[r2SCAN] Ba2AuN (R3m, #160): formation energy = -0.7 eV/atom
[PET-OMAD-S (machine-learned potential)] Zn2SnSiBi4 (I-4, #82): volume = 32 Å³/atom
[HSE06] Sc3Hf2TaRu6 (Cmmm, #65): volume = 16 Å³/atom
[PBEsol] MoPd7 (I4/mmm, #139): bulk modulus = 218 GPa
[r2SCAN] C18H10Cl2O2S2 (P-1), +0.75% uniaxial strain along [100]: theoretical band gap = 1.5 eV [expt.: unstrained C18H10Cl2O2S2 (P-1): optical gap 2.08 eV (295 K, optical spectroscopy)]
[vdW-DF3-opt1] Y2TaN3O (Immm) (remark: doubtful: the gap is so narrow that the bands may be crossed or inverted): theoretical band gap = 0.1 eV
[HISS] C10H4Br4N2 (Cc, #9), at 2 GPa: theoretical band gap = 4.4 eV
[PET-MAD-S 1.6+D3(BJ) (machine-learned potential)] Ag2SnCl6 (R-3, #148): volume = 24 Å³/atom
[r2SCAN] NbMo3SSe7 (P3m1, #156): density of states within about 0.4 eV of the Fermi level = 0.217 states/eV per atom
[PBEsol] Fe5Co6In (Immm, #71): density = 8.914 g/cm³, mean distance to the nearest neighbour = 2.405 Å, lattice constant a = 4.016 Å, lattice constant b = 5.752 Å, lattice constant c = 12.06 Å, mean distance from the In site to its 8 nearest neighbours = 2.554 Å
[PBEsol] RbAgBr3 (I4/m, #87), uniaxial [100] strain of +3%, laterally clamped: mean distance to the nearest neighbour = 2.806 Å, shortest distance from Rb to its first shell of neighbours = 3.673 Å, longest distance from Rb to its first shell of neighbours = 3.911 Å
[PBEsol] ZrMoSi (I4/mmm, #139): lowest optical phonon at the zone centre (negative if imaginary) = 140.2 cm⁻¹
[PBEsol] Cu3BiTe4 (P-43m, #215): reflectance at 589 nm = 38.90 %, refractive index at 589 nm = 2.943, extinction coefficient at 589 nm = 1.929, refractive index at 193 nm = 1.438, extinction coefficient at 193 nm = 1.837
[B3LYP] Ga4SbAs3 (Cm, #8): theoretical smallest direct gap = 0.763 eV [expt.: GaAs0.75Sb0.25 (alloy, F-43m): band gap 1.08 eV (film, 300 K, photoemission)]
[r2SCAN] WCuRu3 (Cm, #8): density of states within about 0.2 eV of the Fermi level = 0.753 states/eV per atom
[r2SCAN] epsilon-bismuth oxide (Pccn, #56), uniaxial [100] strain of +2%, laterally clamped: onset of strong absorption (10 per μm) = 3.558 eV, reflectance at 589 nm = 17.30 %, refractive index at 589 nm = 2.424, extinction coefficient at 589 nm = 0.000, refractive index at 193 nm = 2.129, extinction coefficient at 193 nm = 1.492 [expt.: unstrained Bi2O3 (monoclinic, P21/c): refractive index 2.45 (at 589 nm, only one index listed)]
[LDA] NpI3 (P63/m) (remark: not the ground state): magnetic moment = 1.0 μB/atom
[r2SCAN] ScWN3 (R3c): electron effective mass = 0.59 m_e
[LDA] TiVSi (P4/nmm, #129), same cell size and shape as HfVSi: density of states within about 0.2 eV of the Fermi level = 0.637 states/eV per atom
[r2SCAN] La2CoPtGa4Al8 (I4/mmm, #139): density of states within about 0.4 eV of the Fermi level = 0.259 states/eV per atom
[rev-vdW-DF2] GaSH (P1, #1): lattice constant a = 3.597 Å, lattice constant b = 3.597 Å, lattice constant c = 10.30 Å, density = 2.956 g/cm³, mean distance to the nearest neighbour = 1.816 Å
[PBEsol] Hf6InBi (Pm-3, #200), same cell size and shape as Ti6InBi: bulk modulus = 234 GPa
[PBEsol+DMFT] TiZr3Co4 (Pmmm, #47): largest lasting moment of a d shell in the paramagnet = 0.392 μB, largest instantaneous moment of a d shell = 1.611 μB, mass enhancement of the quasiparticles = 1.496
[HISS] Sn4PbSiN2 (P2/m): volume = 19 Å³/atom